Simulation summary

Calculations on tetragonal HfAu4S4 [I-42m, No. 121] with PBE yield an a of 5.979 angstrom, a cell length c of 11.71 angstrom, a density of 8.683 g/cm3 and a mean NN distance of 2.508 angstrom. Calculations on α-titanium(II) oxide with LDA (VWN) yield a calculated band gap of 0.00 eV. Calculations on tetragonal Co2GeSi [P4/mmm, No. 123] (under 8 GPa pressure) with PBEsol yield a density of states within about 0.2 eV of the Fermi energy of 0.582 states/eV per atom, a DOS spin polarization near EF of -6.62 % and a largest local magnetic moment (spin contribution) of 0.446 μ_B. With rigid-ion Morse (force field), we obtain for hexagonal SnO2 (tin(IV) oxide) [P6422, No. 181] a mean atomic volume of 24.0 Å³/atom. Experimentally, SnO2 (P42/mnm) has a volume of 11.91 Å³/atom (diffraction). With PET-OMat-S (machine-learned potential), we obtain for trigonal Al2GaN2As [P3m1, No. 156] (remark: without LO-TO splitting) a highest Γ-point phonon frequency of 680 1/cm. Calculations on trigonal Zn2Cd4S5Te [P3m1, No. 156] with r²SCAN+D3(BJ) yield a mean atomic volume of 24.5 Å³/atom. With GW (G0W0@PBE), we obtain for trigonal SiGe [P3m1, No. 156] (+2% uniaxial strain parallel to [0001]) a calculated band gap of 0.78 eV. When Si0.5Ge0.5 (alloy, amorphous) is measured, the optical gap is 1.43 eV (film, hydrogenated a-Si,Ge:H, about 50 at.% Ge, magnetron sputtered, Tauc plot). With r²SCAN+D3(BJ), we obtain for gamma-gallium monoselenide a formation energy per atom of -0.68 eV/atom. In the lab, GaSe (phase not stated) shows a formation enthalpy of -161.2 kJ/mol, or -0.8354 eV/atom. With r2SCAN, we obtain for cubic In4ZnCdO8 [F-43m, No. 216] (under 20 GPa pressure) (remark: doubtful) an orientationally averaged effective hole mass (harmonic average) of 1.712 m_0. With SevenNet-0 (machine-learned potential), we obtain for Sn2Ge3Si3 [Pm] a G_Hill of 17.33 GPa and an aggregate Young's modulus Y (VRH) of 47.16 GPa. With PET-OMAD-S (machine-learned potential), we obtain for monoclinic W2AlLiO8 [P2, No. 3] a mean atomic volume of 10.3 Å³/atom. With PBEsol, we obtain for HfNF [F-43m] (-2.4% uniaxial strain along [111]) a lowest ω_opt(Γ) (< 0 if imaginary) of 247.0 1/cm and a mean clamped-ion dielectric constant of 6.130.